Computed values

We ran PBE0@PBE on SbAsI₆ in R3, No. 146 and found that its calculated minimum vertical band gap is 3.315 eV.

We ran HSE06 hybrid DFT on a 2D slab of AlB₃N₄ and found that its calculated E_gap is 5.10 eV.

We ran rSCAN on the (001) surface of Au in Fm-3m (6.2 Å film) and found that its DOS within ~0.2 eV of EF is 0.282 states/eV per atom.

We ran GGA-PBE on a neutral germanium interstitial (Geᵢ) in Si₂GeN₄ in P1, No. 1 (28 atoms/cell) and found that its calculated largest eigenvalue gap in the neighborhood of the Fermi level is 2.026 eV and its calculated energy gap between occupied and unoccupied states is 1.019 eV.

When a (100)-cut slab of CaBGeP (thickness ≈ 8 Å, indices referred to the ordered cell, Zr substituted for the outermost Ge) is calculated with GGA-PBEsol, the E_vac − E_CBM is 3.03 eV.

We ran GGA-PBEsol on CsTlClI in P4mm and found that its length of lattice vector a is 4.832 angstrom and its length of lattice vector c is 7.556 angstrom.

We ran GGA-PBEsol on a neutral platinum vacancy defect (VPt) (site 2 of 2) in ordered PtNiGe₀.₅Si₁.₅ in Pm, No. 6 (32 atoms/cell) and found that its average outward displacement of the defect's nearest neighbors is -0.067 angstrom and its largest host-atom relaxation distance is 0.207 angstrom.

We ran revPBE on the (010) face of Cs₂AgCuO₂ in C2/m, No. 12 (8.9-Å-thick slab) and found that its E_vac − E_CBM is 1.00 eV.

When a 2D slab of Cu₂WS₄ (copper tungsten sulfide) is calculated with HSE03, the E_vac − E_CBM is 4.01 eV.

When the (110) face of germanium-IV (hydrogen-terminated film, 4.9 Å thick) is calculated with DFT-LDA, the E_vac − E_CBM is 3.57 eV.

When a 2D slab of ordered Al₀.₅Ga₀.₅Te₀.₂₅Se₀.₂₅S₀.₅ is calculated with DFT-LDA, the alloy formation energy referenced to the corresponding Ga₄TeSeS₂ and Al₄TeSeS₂ sheets is -22.76 meV per atom.

As measured, WP2 (Cmc21) has a volume of 14.64 Å³/atom (diffraction). When WP2 in Cmc21 is calculated with PET-MAD-S 1.6 (machine-learned potential), the average volume per atom is 14.8 Å³ per atom.

When neutral tellurium on the selenium site (TeSe) in a sheet of Sb₂SeTe₂ (35 atoms/cell) is calculated with GGA-PBEsol (remark: doubtful), the ionization potential is 5.35 eV.

When a 2D slab of Cu₂SO₄ (cuprous sulfate) in Fddd, No. 70 (1-layer slab) is calculated with r2SCAN+D4, the ionization potential is 5.42 eV.

When nitrogen replacing oxygen (NO) in wurtzite zinc(II) oxide in P6₃mc, No. 186 (12.5% N-doped) is calculated with GGA-PBEsol (remark: doubtful: the moment doesn't fit the electron count, so bands are partly filled on this k-mesh), the net magnetic moment of the simulation cell (spin only) is 0.612 Bohr magnetons and the largest local magnetic moment (spin contribution) is 0.198 Bohr magnetons.

We ran r2SCAN+D3(BJ) on a neutral sulfur vacancy defect (VS) (site 6 of 6) in NbWS₃Se in P1, No. 1 (24 atoms/cell) and found that its average outward displacement of the defect's nearest neighbors is -0.147 angstrom and its largest host-atom relaxation distance is 0.194 angstrom.

We ran GGA-PBEsol on the (112̄0) face of HfNbAlC in P3̄m1, No. 164 (8.0-Å-thick slab) and found that its DOS within ~0.2 eV of EF is 0.665 states/eV per atom.

We ran SevenNet-l3i5 (machine-learned potential) on Ga₆PN₅ in Cm, No. 8 and found that its K0 is 137 GPa.

When the (101) face of ZnIn₂ in I4/mcm, No. 140 (10.8-Å-thick slab) is calculated with DFT-LDA, the workfunction is 4.22 eV.

When a neutral oxygen vacancy defect (VO) (site 2 of 3) in GeSi₂O₆ in C2, No. 5 (36-atom host supercell, chemical potentials taken from the elemental phases) is calculated with SevenNet-l3i5 (machine-learned potential), the formation energy E_f is 4.28 eV.

We ran r2SCAN+rVV10 on the (111) face of L1₂-ordered AgPt₃ (9.1-Å-thick slab) and found that its DOS within ~0.2 eV of EF is 0.787 states/eV per atom.

We ran GGA-PBEsol on the (112̄0) face of ordered HgSe₀.₅Te₀.₅ in P3m1, No. 156 (11.2-Å-thick slab) and found that its E_vac − E_CBM is 4.63 eV.

We ran GGA-PBE on the (001) face of Na₄OBr₂ in I4/mmm, No. 139 (14.5-Å-thick slab) and found that its surface energy γ is 0.18 J/m2.

We ran r2SCAN meta-GGA on Y2Sc3Al2InN8 in Pmm2 (remark: doubtful: the cell and its end members may not have kept one structure) and found that its excess enthalpy over a mechanical mixture of Pmm2 Y₂Sc₃In₃N₈ and Pmm2 Y₂Sc₃Al₃N₈ is 13.10 meV per atom.